Calculated properties

HSE06 run on selenium disulfide [C2] finished: calculated bandgap energy = 2.2 eV
LDA run on hcp Y [P63/mmc], (0001) surface, 11.1 Å film finished: electronic DOS in a window of about ±0.2 eV centered on the Fermi energy = 2.223 states/eV per atom
r2SCAN+SOC run on InNiTh [P-62m] finished: electronic DOS in a window of about ±0.2 eV centered on the Fermi energy = 0.513 states/eV per atom
PBE+D3(BJ) run on InGa2PAs2 [P3m1], (11-20) surface, 6.1 Å film finished: E_vac − E_CBM = 4.7 eV
PBE run on (111)-oriented cuprite cuprous oxide surface, thickness t = 10.0 Å finished: γ_surf = 0.7 J/m2
PET-MAD-S 1.6 (machine-learned potential) run on LaTiSi2 [Pmc21] (remark: without LO-TO splitting) finished: highest optical phonon frequency at Γ = 392 cm^-1
r²SCAN run on InScSe3 [P3m1], 2D slab, 1 ML (remark: doubtful) finished: ionization potential = 5.0 eV
PBE run on (001)-oriented Co2Ir surface [C2/c], thickness t = 4.2 Å finished: γ_surf = 2.1 J/m2
revPBE+D3(BJ) run on (010)-oriented SrBa surface [Cmmm], thickness t = 6.7 Å finished: electronic DOS in a window of about ±0.2 eV centered on the Fermi energy = 1.381 states/eV per atom
PBE run on Zr3Hf2N5 [C2/m], C_N (site 1 of 3), with 20% carbon finished: unit cell dimension a = 10.80 Å, unit cell dimension b = 3.247 Å, unit-cell edge length c = 7.963 Å, average distance from the impurity site to the 6 nearest atoms = 2.278 Å, volume change per atom = 1.605 %
r²SCAN run on Sn2GeSi [P3m1], B_Si (next to 1 Ge and 3 Sn), 1 of 8 replaced finished: electronic DOS in a window of about ±0.4 eV centered on the Fermi energy = 0.116 states/eV per atom
PET-MAD-S 1.6 (machine-learned potential) run on CuInTe2 [P3m1], (11-20) surface, 8.8 Å film finished: γ_surf = 0.3 J/m2
vdW-DF-cx run on Ni2PtFe [Pmmm] (remark: doubtful: it includes the strain energy of another functional's geometry) finished: ΔEf = -0.1 eV/atom
PBEsol run on (110)-oriented B2 nickel monoaluminide surface [Pm-3m], thickness t = 8.2 Å finished: vacuum work function = 4.8 eV [experimental value: work function 4.8 eV (single crystal, (110) face)]
SevenNet-l3i5 (machine-learned potential) run on Pt2GeSi [Pmma] finished: ΔEf = -0.5 eV/atom
PW91 run on CoAgCu [I4mm], (110) surface, 7.4 Å film (remark: doubtful: it includes the strain energy of another functional's geometry) finished: γ_surf = 1.4 J/m2
PBE run on (010)-oriented Al2AgNi surface [C2/m], thickness t = 8.5 Å finished: vacuum work function = 4.3 eV
LDA run on Ge7C [P3m1], In_Ge (site 5 of 7), 1 of 28 replaced finished: electronic DOS in a window of about ±0.4 eV centered on the Fermi energy = 0.168 states/eV per atom
PBEsol run on alpha-tungsten disilicide, Ge_Si, 1 of 18 replaced finished: electronic DOS in a window of about ±0.4 eV centered on the Fermi energy = 0.136 states/eV per atom
LDA run on (0001)-oriented corundum-type indium oxide surface, thickness t = 9.6 Å finished: ionization potential = 6.7 eV [experimental value: In2O3 (Ia-3): ionisation energy 8.15 eV]
PBE run on Fe3CoNi2 [C2/m] finished: net magnetization = 1.8 μ_B/atom
SevenNet-0 (machine-learned potential) run on α-quartz silica finished: ΔEf = -2.8 eV/atom [experimental value: formation enthalpy -910.9 kJ/mol, or -3.147 eV/atom (298 K, Kubaschewski thermochemical tables)]
PBEsol run on beryllium aluminate [P21/m] (remark: doubtful: it includes the strain energy of another functional's geometry) finished: ΔEf = -3.0 eV/atom [experimental value: BeAl2O4 (Pnma): formation enthalpy -2301 kJ/mol (298 K, Kubaschewski's thermochemical tables)]
r²SCAN run on NbZrHfN3 [Imm2], Ta_Nb, with 11.1% tantalum finished: unit cell dimension a = 3.182 Å, unit cell dimension b = 4.495 Å, unit-cell edge length c = 9.632 Å, average distance from the impurity site to the 6 nearest atoms = 2.212 Å, volume change per atom = -0.027 %